First-principles data

At the r²SCAN level, hexagonal MoFeCo2P2 [No. 189] (+3% uniaxial strain along [0001]) shows a total magnetic moment per atom of 0.56 μB/atom.
At the HSE06@PBE level, monoclinic lithium iridate [No. 12] (+3% uniaxial strain along [001], other dimensions held) shows a total magnetic moment per atom of 0.17 μB/atom.
At the GGA-PBEsol level, cubic Cd2Re2O7 [No. 227] shows a total magnetic moment per atom of 0.08 μB/atom.
According to GGA-PBEsol, hexagonal WReS4 [No. 187] (at 4.5 GPa) has a total magnetic moment per atom of 0.00 μB/atom.
According to optB88-vdW, tetragonal SrPbRu2O6 [No. 121] (+1% biaxial strain in the (110) plane) has a total magnetic moment per atom of 0.29 μB/atom.
At the PBE+U level, rhombohedral Mn2PCl [No. 166] (at 4.5 GPa) shows a total magnetic moment per atom of 0.00 μB/atom.
According to GGA-PBE, tetragonal Nb2NiC2 [No. 127] has a total magnetic moment per atom of 0.00 μB/atom.
At the rev-vdW-DF2+U level, tetragonal EuAl4 [No. 139] shows a total magnetic moment per atom of 1.41 μB/atom. Experimentally, EuAl4 (I4/mmm) has a saturation moment per atom of 1.4 μB (tetragonal BaAl4-type, single crystal, 1.8 K, magnetisation isotherms up to 7 T).
At the GGA-PBEsol level, tetragonal FeCoNiPt [No. 123] shows a total magnetic moment per atom of 1.38 μB/atom. In experiments on Fe0.25Co0.25Ni0.25Pt0.25 (alloy, Fm-3m), the saturation moment per atom is 1.456 μB (50 K, isothermal magnetization curve).
At the PBE+U level, triclinic K6FeSi2O8 [No. 2] shows a total magnetic moment per atom of 0.23 μB/atom.
According to LDA, hcp nickel [No. 194] has a total magnetic moment per atom of 0.63 μB/atom. Measurements on Ni (fcc, Fm-3m) find a saturation moment per atom of 0.61 μB (0 K).
According to GGA-PBE, tetragonal NdRh2As2 [No. 129] has a total magnetic moment per atom of 0.70 μB/atom.
According to PBEsol+U, Zn2Ni3O5 [R-3m] (spins ferromagnetic) has a total magnetic moment per atom of 0.60 μB/atom.
According to revPBE, hexagonal Co5Pd3 [No. 187] has a total magnetic moment per atom of 1.20 μB/atom.
At the GGA-PBE level, rhombohedral Mn2Pt2SnSb [No. 160] shows a total magnetic moment per atom of 1.30 μB/atom.
At the GGA-PBE level, orthorhombic YTiFe2Co2 [No. 44] (on the lattice of YHfFe2Co2) (remark: doubtful) shows a total magnetic moment per atom of 0.81 μB/atom.
According to LDA, CaCuV4O12 [P-1] has a total magnetic moment per atom of 0.00 μB/atom.
According to r²SCAN, monoclinic tricobalt tetraselenide has a total magnetic moment per atom of 0.24 μB/atom.
According to GGA-PBE, a two-dimensional crystal of Mn2VSbS5 has a total magnetic moment per atom of 1.24 μB/atom.
According to GGA-PBE, tetragonal Li5VP2O9 [No. 140] (+1% biaxial strain in the (100) plane, other dimensions held) has a total magnetic moment per atom of 0.12 μB/atom.
According to GGA-PBEsol, trigonal InScMn2O6 [No. 164] (-3.6% biaxial strain in the (0001) plane, other dimensions held) has a total magnetic moment per atom of 0.71 μB/atom.
According to TPSS, CoPt [P63/mmc] (spins alternating (0001) planes) has a total magnetic moment per atom of 0.00 μB/atom. Experiment gives CoPt (tetragonal, P4/mmm) a saturation moment per atom of 1.18 μB (low temperature).
At the HSE06 level, a two-dimensional crystal of vanadium disulfide (+1.2% biaxial strain in its plane) (remark: doubtful) shows a total magnetic moment per atom of 0.33 μB/atom.
At the GGA-PBE level, tetragonal LiVF4 [No. 109] (+1.2% biaxial strain in the (100) plane) shows a total magnetic moment per atom of 0.33 μB/atom.
According to LDA, B2 NiMn has a total magnetic moment per atom of 2.10 μB/atom.
According to GGA-PBE, cubic CaCNi3 [No. 221] has a total magnetic moment per atom of 0.07 μB/atom.
At the r²SCAN level, orthorhombic BaSrCoNiO5 [No. 47] shows a total magnetic moment per atom of 0.50 μB/atom.
At the GGA-PBE level, hexagonal WMoCo6 [No. 187] (+1.5% uniaxial strain along [11-20]) shows a total magnetic moment per atom of 0.23 μB/atom.
According to LDA, orthorhombic CrMnSb2 [No. 58] has a total magnetic moment per atom of 1.26 μB/atom.
According to HSE06, monoclinic KCrP2O7 [No. 5] (on the lattice of KCrAs2O7) has a total magnetic moment per atom of 0.27 μB/atom.
According to GGA-PBE, Gd3CSb [Pm-3m] (+2.25% shear strain between [110] and [001]) has a total magnetic moment per atom of 4.29 μB/atom.
At the HSE06 level, a sheet of MnPS3 (remark: not the ground state) shows a total magnetic moment per atom of 1.00 μB/atom.